## Sc2CoSiAs4 in P-6m2, No. 187
PET-OMat-S (machine-learned potential) results
E_f: -0.1 eV per atom

## HfZrV2O8 in Pm
DFT (PBEsol) results
cell volume per atom: 17 Å^3/atom

## La2GeI2 in R-3m, No. 166
DFT-LDA results
VRH shear modulus G: 14.87 GPa
Hill-averaged Young's modulus: 37.48 GPa
C11: 63.95 GPa
C12: 18.42 GPa
C13: 12.93 GPa

## Sr2HfTiO6 in P4/mmm
TPSS results
remark: doubtful: it includes the strain energy of another functional's geometry
E_f: -3.3 eV per atom

## TiSi2TaC4 in P3m1, No. 156, uniaxial strain ε = +1.5% along [0001]
DFT (PBE) results
average transverse strain: -0.356 %

## NaCdBO3 in C2/c, No. 15, constrained to the NaMgBO3 lattice
LAK results
orientationally averaged effective hole mass (harmonic average): 1.385 m₀

## Cr3SnN in R-3m, No. 166
DFT (PBE) results
E_f: -0.1 eV per atom

## Al3B5N8 in Pmm2, No. 25, at p = 1.5 GPa
rev-vdW-DF2 results
remark: doubtful
orientationally averaged effective hole mass (harmonic average): 1.108 m₀

## InAlO3 in C2/m, No. 12
DFT (PBE) results
CBM effective mass: 0.26 m₀

## Y4Co9Si5 in R-3m, No. 166
DFT (PBE) results
unit cell dimension a: 5.187 angstrom
length of lattice vector c: 32.83 angstrom

## NaMnCu2F7 in C2/c, No. 15
PBE+U results
E_f: -2.3 eV per atom

## IrCoCuAl in F-43m, No. 216
WC results
E_f: -0.2 eV per atom

## BaZrAl8 in C2/m, No. 12
r2SCAN meta-GGA results
unit cell dimension a: 11.88 angstrom
lattice constant b: 4.583 angstrom
length of lattice vector c: 8.118 angstrom
density: 3.562 g/cm3
average distance from each atom to its closest neighbor: 2.707 angstrom
∠(a, c) of the conventional cell: 110.4 °

## NiCu in I4_1/amd, No. 141
DFT (PBE) results
cell volume per atom: 11 Å^3/atom

## Co2Ir in I4/mmm, at 10 GPa
SCAN results
net magnetization: 0.0 Bohr magnetons per atom

## stishovite (silica) in P4_2/mnm, No. 136
MACE-MPA-0+D3(BJ) (machine-learned potential) results
total-energy difference E − E_P6222: 88.72 meV/atom

## Fe6CoPt in P4/mmm, No. 123
DFT (PBEsol) results
density of states within about 0.2 eV of the Fermi energy: 0.638 states/eV per atom
spin polarisation near the Fermi level: -38.45 %
highest spin magnetic moment among all atomic sites: 2.690 μ_B

## ZrNF (zirconium nitride fluoride) in F-43m, No. 216
r2SCAN meta-GGA results
calculated min. direct gap: 4.253 eV

## In2CuSn in P2_1/m, No. 11
DFT (PBEsol) results
E_f: 0.0 eV per atom

## Cd6Se5Te in R3, +2% uniaxial strain along [0001]
DFT (PBEsol) results
average transverse strain: -0.626 %

## CuNa2SbI6 in P4/m, No. 83
DFT (PBE) results
remark: without LO-TO splitting
top zone-centre optical mode: 122 1/cm

## CuSn in P6/mmm, No. 191, -1.2% (0001) biaxial strain
r2SCAN+rVV10 results
cell volume per atom: 19 Å^3/atom
experiment: unstrained CuSn (P63/mmc): volume = 19.33 Å³/atom (diffraction)

## rutile magnesium fluoride in P4_2/mnm, No. 136
DFT-LDA results
remark: doubtful: it includes the strain energy of another functional's geometry
total-energy difference E − E_Imma: -229.1 meV/atom

## InGaAlP3 in P3m1, No. 156
DFT (PBEsol) results
remark: without LO-TO splitting
top zone-centre optical mode: 435 1/cm

## ε-Cu3Sn in Pmmn, +2.4% biaxial strain in the (001) plane
SevenNet-l3i5 (machine-learned potential) results
cell volume per atom: 15 Å^3/atom
experiment: unstrained Cu3Sn (Pmmn): volume = 14.05 Å³/atom (diffraction)

## CsTlBr3 in Pm-3m, No. 221, uniaxial strain ε = -3% along [110]
PET-OMAD-S (machine-learned potential) results
E_strain: 1.897 meV/atom
uniaxial normal stress (compression negative): -0.537 GPa

## beta-germanium nitride
PBE+D3(BJ) results
cell volume per atom: 13 Å^3/atom

## NiAs-type chromium antimonide, without spin polarization
r2SCAN meta-GGA results
remark: doubtful
average Fermi velocity: 1.925 10⁵ m/s

## TiCoSi in P-62m, +1% biaxial strain in the (0001) plane
r2SCAN meta-GGA results
density of states within about 0.2 eV of the Fermi energy: 0.701 states/eV per atom
E_strain: 2.623 meV/atom
average in-plane stress (tensile positive): 3.185 GPa

## alpha-nickel(II) sulfide, +2% (0001) biaxial strain
DFT (PBEsol) results
cell volume per atom: 13 Å^3/atom
experiment: unstrained NiS (P63/mmc): volume = 13.60 Å³/atom (diffraction)

## SrPtSb in P-6m2, No. 187, constrained to the BaPtSb lattice
WC results
calculated band gap E_g: 0.0 eV

## ordered Sn0.5Ge0.25Si0.25O2 in P2/m, No. 10, +0.75% (001) biaxial strain
DFT (PBE) results
unit cell dimension a: 4.627 angstrom
lattice constant b: 3.053 angstrom
length of lattice vector c: 9.124 angstrom
density: 6.007 g/cm3
average distance from each atom to its closest neighbor: 1.904 angstrom
min. Si–1NN distance: 1.767 angstrom